- Hg2BeMgS4 (I-42m, #121): HISS (remark: without LO-TO splitting) ω_max(Γ) 492 cm⁻¹
- monoclinic GaTe (C2/m): PET-OMat-S+D3(BJ) (machine-learned potential) (remark: without LO-TO splitting) ω_max(Γ) 277 cm⁻¹; vs observed: highest zone-centre phonon = 284 cm⁻¹ (Raman scattering)
- ordered In0.6Al0.4N (I-4m2, #119): DFT (r2SCAN) (remark: without LO-TO splitting) ω_max(Γ) 709 cm⁻¹
- TeSe2 (C2, #5), uniaxial strain ε = -3% along [010]: r2SCAN+D3(BJ) (remark: without LO-TO splitting) ω_max(Γ) 201 cm⁻¹
- ordered Hf0.25Ti0.75N (Pmmm, #47): DFT-PBEsol (remark: without LO-TO splitting) ω_max(Γ) 613 cm⁻¹
- S (sulfur) (Cmme, #67): PET-OMat-S+D3(BJ) (machine-learned potential) (remark: doubtful: it relaxed to a cell whose proportions differ from the given one's by over 8%; without LO-TO splitting) ω_max(Γ) 733 cm⁻¹; vs observed: S (Fddd): highest zone-centre phonon = 477 cm⁻¹ (the highest of the modes with A_g symmetry, below 20 K, by vibrational spectroscopy)
- SnAu2Zn (Pm, #6): DFT-PBEsol (remark: without LO-TO splitting) ω_max(Γ) 165 cm⁻¹
- orthorhombic Cu3AsS4: MACE-MPA-0 (machine-learned potential) (remark: without LO-TO splitting) ω_max(Γ) 295 cm⁻¹
- LiAuH2 (R-3m), -2% uniaxial strain along [11-20]: MACE-MPA-0 (machine-learned potential) (remark: without LO-TO splitting) ω_max(Γ) 1972 cm⁻¹
- IrNbTaV (F-43m, #216): PET-OMAD-S (machine-learned potential) (remark: without LO-TO splitting) ω_max(Γ) 242 cm⁻¹
- hcp Fe (P63/mmc), +1.5% shear strain between [0001] and [1-100]: vdW-DF2 (remark: without LO-TO splitting) ω_max(Γ) 299 cm⁻¹
- Al2PtRh (Cmmm, #65), at the lattice parameters of RhNiAl2: HSE03 (remark: doubtful: it relaxed to a cell whose proportions differ from the given one's by over 8%; without LO-TO splitting) ω_max(Γ) 392 cm⁻¹
- CuHf2Bi3 (P-4m2): vdW-DF-cx (remark: without LO-TO splitting) ω_max(Γ) 154 cm⁻¹
- ZnCdP4 (Pc), +4.5% shear strain between [010] and [001]: DFT (r2SCAN) (remark: without LO-TO splitting) ω_max(Γ) 470 cm⁻¹
- Ag2CdI4 (silver cadmium iodide) (P-42m, #111): PET-OMat-S (machine-learned potential) (remark: without LO-TO splitting) ω_max(Γ) 132 cm⁻¹
- AgMgRbTe2 (I-4m2, #119), uniaxial strain ε = +1% along [001]: DFT (r2SCAN) (remark: without LO-TO splitting) ω_max(Γ) 250 cm⁻¹
- Pb3ZnS3Se (R3m, #160): DFT-PBEsol (remark: without LO-TO splitting) ω_max(Γ) 243 cm⁻¹
- GeBi2SeTe3 (R3m, #160), (11-20) in-plane biaxial strain of +1.2%: r2SCAN+rVV10 (remark: without LO-TO splitting) ω_max(Γ) 182 cm⁻¹
- rock-salt YN (Fm-3m), +1% biaxial strain in the (001) plane: HISS (remark: without LO-TO splitting) ω_max(Γ) 267 cm⁻¹
- CuPdMg4 (I422, #97): PET-OMat-S (machine-learned potential) (remark: without LO-TO splitting) ω_max(Γ) 262 cm⁻¹
- ordered Ta0.5Nb0.5W (F-43m, #216): DFT (LDA) (remark: without LO-TO splitting) ω_max(Γ) 239 cm⁻¹
- Ag2CuSbTe4 (I-42m), +2% uniaxial strain along [100], other dimensions held: DFT (r2SCAN) (remark: without LO-TO splitting) ω_max(Γ) 164 cm⁻¹
- LaMn2Si2 (I4/mmm): DFT (r2SCAN) (remark: doubtful; without LO-TO splitting) ω_max(Γ) 355 cm⁻¹
- Li2NaF3 (Immm, #71): AM05 (remark: without LO-TO splitting) ω_max(Γ) 497 cm⁻¹